Computed values

* MnRbCl2Br [I4/mcm, no. 140], V_Rb^{×} defect, 40 atoms per supercell: LDA (remark: doubtful: the moment doesn't fit the electron count, so bands are partly filled on this k-mesh) calculated widest gap near the Fermi level 2.183 eV, calculated gap between filled and empty levels 0.000 eV
* ZnSn2O3 [Pmmn, no. 59], two-dimensional crystal, 2-layer slab: SOGGA ionization energy 4.38 eV
* AlLa3O [Pm-3m, no. 221], Al_La^{×} defect, 40 atoms per supercell: r2SCAN mean outward shift of the defect site's first shell of neighbours -0.027 Å, largest shift of a host atom 0.407 Å
* Cd3Zr [Pm-3m, no. 221], (111) slab, film thickness 7.5 Å: PBEsol density of states within about 0.2 eV of the Fermi level 0.988 states/eV per atom
* delta′-NbN, Pt_Nb defect, sublattice concentration 1/18: r2SCAN substitution energy 5.40 eV
* FeCo [Pm-3m, no. 221], (110) slab, film thickness 5.9 Å: HSE12s work function 4.79 eV
* TaNb3Cr4B8 [Cm]: r2SCAN density of states within about 0.4 eV of the Fermi level 0.479 states/eV per atom, energy of mixing from NbCrB2 and TaCrB2 in the Amm2 structure -0.307 meV/atom
* CoSrSi [P4/nmm, no. 129]: SevenNet-0 (machine-learned potential) (remark: doubtful: it relaxed to a cell whose proportions differ from the given one's by over 8%; without LO-TO splitting) highest zone-center phonon 378 cm⁻¹
* Ga4N2PAs [Pm, no. 6], V_P^{×} defect, 32-atom cell, μ_i = μ_i(pure element): r2SCAN formation energy 1.04 eV
* TiLu2MgO6 [R-3, no. 148], (11-20) slab, film thickness 10.9 Å: HISS ionization energy 7.67 eV
* Ga2PtRh3 [P2/m, no. 10]: r2SCAN+rVV10 density of states within about 0.4 eV of the Fermi level 0.662 states/eV per atom
* B2 GaRh [Pm-3m, no. 221], (110) slab, film thickness 4.2 Å: r2SCAN surface energy 1.60 J/m²
* Cr2WMoC4 [Pmm2], Ni substituting for Cr (site 2 of 2), 1 in 8: rVV10 (remark: doubtful: it includes the strain energy of another functional's geometry) substitution energy 2.29 eV
* RbAgHgSe2 [C2/m], (010) surface, 4.4 Å film: HSEsol electron affinity 2.71 eV
* Cd5SeTe4 [I-4m2]: PBEsol calculated band gap 0.51 eV; vs experimental value: Cd5SeTe4 (alloy, F-43m): band gap = 1.43 eV (photoluminescence)
* WPtSrO6 [P312, no. 149], F_i^{×} defect, 27 atoms per supercell: HISS calculated widest gap near the Fermi level 2.756 eV, calculated gap between filled and empty levels 2.756 eV, net spin moment of the cell 1 μB, largest spin moment on one atom 0.648 μB
* Ti2ZnSb3 [P-4m2], neutral Sb vacancy (5-fold site), 24-atom cell: r2SCAN density of states within about 0.4 eV of the Fermi level 0.670 states/eV per atom
* BiHfMg, (100)-oriented film, ~11 Å thick ({110} of the parent tetragonal lattice), outermost Mg replaced by Hg: PBEsol density of states within about 0.2 eV of the Fermi level 0.421 states/eV per atom
* HfZr3NbN5 [Cm], C substituting for N (site 5 of 5), 1 in 15: PBEsol density of states within about 0.4 eV of the Fermi level 0.331 states/eV per atom
* ordered Hf0.5Ti0.5Ga [P4/mmm, no. 123], Mo_Hf defect, sublattice concentration 1/8: r2SCAN density of states within about 0.4 eV of the Fermi level 0.573 states/eV per atom
* Pd4Sn [Fdd2], (100) surface, 9.6 Å film: HSE06 (remark: doubtful: the cells may differ in a second way, such as a distortion that only some of them made, so their differences needn't come from the stated change) density of states within about 0.2 eV of the Fermi level 0.363 states/eV per atom
* ScSbS3 [P21/m], sheet, 2 layers: PET-OMat-S+D3(BJ) (machine-learned potential) cleavage energy 0.33 J/m²
* ordered Ga0.125Al0.875As0.5Sb0.5 [R3m, no. 160], Ga_Sb^{×} defect (site 1 of 4), 48-atom cell, μ_i = μ_i(pure element): LDA (remark: doubtful: it includes the strain energy of another functional's geometry) formation energy 1.79 eV
* Al2Pd4YCa [P-6m2, no. 187]: r2SCAN formation energy -0.89 eV per atom